BrF₂OP in Pnma, orthorhombic by r2SCAN+rVV10 => volume 19 Å³/atom
AsKZn in P-6m2, hexagonal by an optimally tuned hybrid (PBE-based, with a spin-orbit correction) => theoretical lowest direct band gap minus fundamental band gap from the optimally tuned hybrid 0.11 eV
Cr₂CsOS₂ in P4/mmm, tetragonal by DFT-PBE => volume 20 Å³/atom
Fe₂LiO₆W in Fdd2, orthorhombic by r2SCAN+U => theoretical lowest direct bandgap 1.36 eV
GeH₆NiO₆ in R3, rhombohedral by r2SCAN+U+rVV10 => crystal density 3.83 g/cm³, energy relative to competing phases 4 meV atom⁻¹
iron monoxide (FeO) in C2/m, monoclinic, gap: HSE06, wavelength: 589, thickness: 500 by r2SCAN+U with independent particles and HSE06's gap, at 589 nm => index of refraction at λ = 589 nm (if hν is below the direct bandgap) 1.86, birefringence at 589 nm (if below the direct band gap) 0.132
AgAl2Cl7 in C2 by r2SCAN+rVV10 => formation energy per atom -1.6 eV/atom
As₂STe₂ in C2, monoclinic by rev-vdW-DF2 => magnetic moment per atom 0.0 Bohr magnetons per atom
CoCs₃O₄ in Pmma, orthorhombic by r2SCAN+U => magnetic moment per atom 0.0 Bohr magnetons per atom
KS₂Tb in R-3m, rhombohedral by DFT-HSE06 (remark: 4f levels left out) => theoretical lowest direct bandgap 3.83 eV
OSi₃U₅ in P6₃/mcm, hexagonal by DFT-r2SCAN => maximum local magnetic moment 2.06 Bohr magnetons, magnetic polarization J 0.15 T, spin polarization ratio at the Fermi energy (absolute value) 22 %
RhSn₂Tm₂ in C2/m, monoclinic by DFT-PBE => crystal density 9.55 g/cm³, density of states at the Fermi level 0.51 per eV per atom
rubidium indium molybdate (RbInMo₂O₈) in P-3, trigonal by DFT-r2SCAN => theoretical lowest direct bandgap 4.63 eV
Ca4Al2Si2O11 in C2 by DFT-r2SCAN => crystal density 3.62 g/cm³, energy relative to competing phases 34 meV atom⁻¹, cohesive energy E_c 6.24 eV/atom
ErGa₃ in Pm-3m, cubic by DFT-PBE => formation energy per atom -0.5 eV/atom; vs experiment: formation enthalpy -206.4 kJ/mol (high-temperature direct synthesis calorimetry)
MgNiO3 in R-3, no spin by DFT-r2SCAN => volume 9 Å³/atom
C₂CeCo in Cc, monoclinic by DFT-r2SCAN (remark: the magnetic order is undecided) => maximum local magnetic moment 0.68 Bohr magnetons, magnetic polarization J 0.00 T, spin polarization ratio at the Fermi energy (absolute value) 0.0 %, energy gain of the FM state over the most stable alternative spin configuration -2 meV per magnetic atom
AgCuF₅ in P-1, triclinic by DFT-HSE06 => theoretical band gap E_g 2.2 eV
AsCl₄N₃S₂₀ in P1, triclinic by DFT-r2SCAN => theoretical band gap E_g 1.6 eV
MgB4 in Pnma by DFT-PBE => magnetic moment per atom 0.0 Bohr magnetons per atom
Fe₂Ga in P6₃/mmc, hexagonal by DFT-PBE => crystal density 8.04 g/cm³, energy relative to competing phases 94 meV atom⁻¹, cohesive energy E_c 4.20 eV/atom, density of states at the Fermi level 0.92 per eV per atom
Be₃CuTi₂ in R-3m, rhombohedral by DFT-PBE => maximum local magnetic moment 0.77 Bohr magnetons, magnetic polarization J 0.36 T, spin polarization ratio at the Fermi energy (absolute value) 16 %, energy gain of the FM state over the most stable alternative spin configuration 35 meV per magnetic atom; vs experiment: TiBe1.5Cu0.5 (alloy, Fd-3m): saturation moment per atom 0.08 μB (from spontaneous magnetization)
Br₄PdTl₂ in P4/mmm, tetragonal by r2SCAN+rVV10 => magnetic moment per atom 0.0 Bohr magnetons per atom
Br₂CaCs₂I₂ in I4/mmm, tetragonal by HSEsol => theoretical band gap E_g 5.1 eV
zircon lutetium vanadate by r2SCAN+rVV10 => volume 13 Å³/atom; vs experiment: volume 12.80 Å³/atom (298 K, diffraction)
Br₂Pt₂Se in I-4m2, tetragonal, gap: HSE06 by the Bethe-Salpeter equation (on r2SCAN's bands) => lowest singlet exciton binding energy from the Bethe–Salpeter equation 0.337 eV, splitting between the lowest singlet and the lowest bright exciton 0.000 meV, total oscillator strength f_tot of the first bright exciton 0.29 per nm³, oscillator strength of the first bright exciton along its strongest polarization direction 0.4 per nm³, exciton singlet–triplet splitting 90.1 meV
F₅Mn₂ in C2/c, monoclinic by PBE+U (remark: the magnetic order is undecided) => maximum local magnetic moment 4.28 Bohr magnetons, magnetic polarization J 0.09 T, energy gain of the FM state over the most stable alternative spin configuration -10 meV per magnetic atom
Ni₂SiSr in Pmmn, orthorhombic by DFT-PBE => crystal density 5.15 g/cm³, energy relative to competing phases -82 meV atom⁻¹, cohesive energy E_c 4.43 eV/atom, density of states at the Fermi level 0.38 per eV per atom
BaCaF4 in P4/mmm by DFT-r2SCAN => crystal density 4.26 g/cm³, energy relative to competing phases 63 meV atom⁻¹, cohesive energy E_c 5.42 eV/atom
Be₅Na₂P₄ in P-4m2, tetragonal by DFT-r2SCAN => magnetic moment per atom 0.0 Bohr magnetons per atom
F₆NaRb₂Sb in Fm-3m, cubic by DFT-HSE06 => theoretical lowest direct bandgap 5.51 eV
Mg₃Tm in P6₃/mmc, hexagonal by DFT-PBE => crystal density 4.08 g/cm³, energy relative to competing phases 2 meV atom⁻¹, density of states at the Fermi level 0.83 per eV per atom